DFT results

When RuCoGeSi (P21) is calculated with SevenNet-l3i5 (machine-learned potential), the lowest optical phonon at the zone centre (negative if imaginary) is 106.9 cm⁻¹. When a Hg_Ga center in ordered Ga0.5Al0.5P0.5Sb0.5 (I2_12_12_1, orthorhombic) (1-in-8 replacement) is calculated with PBE (remark: doubtful), the substitution energy is 0.96 eV. When the (010) surface of TaNbAsP (Imm2) (6.8 Å film) is calculated with LDA (remark: doubtful: it includes the strain energy of another functional's geometry), the surface energy is 2.84 J/m². When FeSi (P213) is measured, the formation enthalpy is -76.9 kJ/mol (298 K). We ran MACE-MPA-0 (machine-learned potential) on naquite (FeSi) and found that its formation energy is -0.51 eV per atom. When Nb5VN6 (P-6, hexagonal) is calculated with BLYP, the density of states within about 0.4 eV of the Fermi level is 0.272 states/eV per atom. We ran PET-OMat-S (machine-learned potential) on Cl substituting for Se in 2H-WSe2 (P63/mmc) (1 in 16) (remark: doubtful: it includes the strain energy of another functional's geometry) and found that its substitution energy is 0.75 eV. When a nanosheet of CaCdI4 (P2/m, monoclinic) (number of layers: 1) is calculated with PBE+D3(BJ), the electron affinity is 4.06 eV. When the (0001) surface of GaAlO3 (R-3) (13.4 Å film) is calculated with PBE, the electron affinity is 3.02 eV. We ran PBEsol on a neutral Ge vacancy (site 3 of 3) in Ge3Si5 (Pmm2) (32-atom cell, Ge-rich) and found that its formation energy is 3.27 eV. When a (11-20)-oriented ordered Cd0.5Zn0.5O surface (P3m1, trigonal) (d_slab = 13.5 Å) is calculated with r2SCAN, the electron affinity is 4.82 eV. We ran PBEsol on a Cu_Fe center (next to 4 Co, 4 Fe and 4 Pt) in Fe5CoPt2Ni2 (Pmm2, orthorhombic) (dopant: Cu, 20%) and found that its density of states within about 0.4 eV of the Fermi level is 0.882 states/eV per atom, its spin polarisation near the Fermi level is -44.94 %, its net spin moment of the cell is 14.28 μB and its largest spin moment on one atom is 2.829 μB. When the (001) surface of rutile MoO2 (P42/mnm) (7.9 Å film) is calculated with LDA (remark: doubtful: the cells may differ in a second way, such as a distortion that only some of them made, so their differences needn't come from the stated change), the density of states within about 0.2 eV of the Fermi level is 0.547 states/eV per atom and the largest spin moment on one atom is 0.002 μB. In the lab, La3AgSiS7 (P63) shows a volume of 22.67 Å³/atom (293 K, diffraction). When La3AgSiS7 (P6_3, hexagonal) is calculated with r2SCAN, the volume is 23.1 Å³ per atom. When a (11-20)-oriented NaSnN surface (P6_3mc, hexagonal) (d_slab = 5.0 Å) is calculated with r²SCAN+D3(BJ), the electron affinity is 3.20 eV. We ran PET-MAD-S 1.6+D3(BJ) (machine-learned potential) on a neutral Se vacancy in chalcopyrite CuGaSe2 (I-42d) (32-atom cell, from the pure elements) and found that its formation energy is 2.88 eV. When CdHg4S5 (Imm2) is calculated with AM05, the calculated gap between filled and empty levels is 0.000 eV. We ran PET-OMat-S (machine-learned potential) on a neutral V_Si center (next to 3 C) in Si2CGe (P3m1, trigonal) (supercell size: 32 atoms, reference: pure elements) and found that its formation energy is -0.84 eV. We ran PBE on Hg2MnReO6 (Fm-3m, cubic) (remark: not the ground state) and found that its density is 9.907 g/cm³, its mean distance to the nearest neighbour is 2.100 Å, its lattice constant a is 7.910 Å, its mean distance from Re to its 6 nearest neighbours is 1.908 Å and its mean distance from Mn to its 6 nearest neighbours is 2.047 Å. When a (010)-oriented MnP-type CoAs surface (d_slab = 5.2 Å) is calculated with r²SCAN+rVV10, the magnetic moment is 0.31 μB per atom. When a Bi_S center (site 3 of 4) in ordered W0.75Mo0.25SSe (P3m1, trigonal) (1-in-12 replacement) is calculated with PET-OMat-S+D3(BJ) (machine-learned potential), the substitution energy is 2.46 eV. When the (100) surface of Cs2TiBrICl4 (I4mm) (7.4 Å film) is calculated with LDA, the surface energy is 0.15 J/m². We ran PBEsol on a (100)-oriented VRh2Sn surface (I4/mmm, tetragonal) (d_slab = 8.0 Å) and found that its surface energy is 2.12 J/m². When Sc8Cu3AgAl4 (Pm-3m) is calculated with LDA, the volume is 17.8 Å³ per atom. When a nanosheet of TaS2 (R-3m, rhombohedral) (2-layer) is calculated with LDA, the density of states within about 0.2 eV of the Fermi level is 0.498 states/eV per atom.